Q: What does optB86b-vdW give for AgAuBr4 (I4/mcm, tetragonal)?
A: The formation energy per atom is -0.14 eV per atom.

Q: What does r2SCAN meta-GGA give for CaH6MoZr (F-43m, cubic)?
A: The formation energy per atom is -0.41 eV per atom.

Task: estimate the r2SCAN+rVV10 result for RbInMo2O8 (rubidium indium molybdate) (P-3, trigonal).
Answer: formation energy per atom -2.15 eV per atom

Q: What does HSE06 hybrid DFT give for MgSb2O6 (magnesium antimonate) (P312, trigonal)?
A: The formation energy per atom is -1.67 eV per atom.
Measurements on MgSb2O6 (bystromite (tetragonal), P42/mnm) find a formation enthalpy of -2.007 eV/atom (powder, 298.15 K, high-temperature oxide melt solution calorimetry).

Task: estimate the r2SCAN+rVV10 result for Cl6Li2Se (P-31m, trigonal).
Answer: formation energy per atom -1.14 eV per atom

Task: estimate the DFT (PBE) result for AcGe2Mo2Tc2 (Cmmm, orthorhombic).
Answer: formation energy per atom -0.25 eV per atom

Q: What does r2SCAN meta-GGA give for P2Ru3 (P-3m1, trigonal)?
A: The formation energy per atom is -0.56 eV per atom.

Task: estimate the r2SCAN meta-GGA result for CsCl-type YZn.
Answer: formation energy per atom -0.39 eV per atom
Experiment gives it a formation enthalpy of -89.7 kJ/mol (give or take 0.023, extrapolated from higher temperatures, at 298 K, from the vapour pressure of zinc).

Task: estimate the r2SCAN+rVV10 result for ScInO2 (R-3m).
Answer: formation energy per atom -2.75 eV per atom

Q: What does r2SCAN meta-GGA give for NaBrCl4 (P4/mbm)?
A: The formation energy per atom is -0.66 eV per atom.

Q: What does r2SCAN+rVV10 give for AlFe3Pt2 (Cmmm, orthorhombic)?
A: The formation energy per atom is -0.40 eV per atom.

Task: estimate the r2SCAN meta-GGA result for AlBa6Si5 (Amm2, orthorhombic).
Answer: formation energy per atom -0.49 eV per atom

Task: estimate the r2SCAN meta-GGA result for AuIn4LiPt (P4/mmm, tetragonal).
Answer: formation energy per atom -0.47 eV per atom

Task: estimate the r2SCAN meta-GGA result for Bi2CsPt2 (P6_3/mmc, hexagonal).
Answer: formation energy per atom -0.32 eV per atom

Q: What does r2SCAN+rVV10 give for PtSnZn (R-3m, rhombohedral)?
A: The formation energy per atom is -0.43 eV per atom.

Q: What does r2SCAN+rVV10 give for CaHf2S4 (P2/m)?
A: The formation energy per atom is -1.94 eV per atom.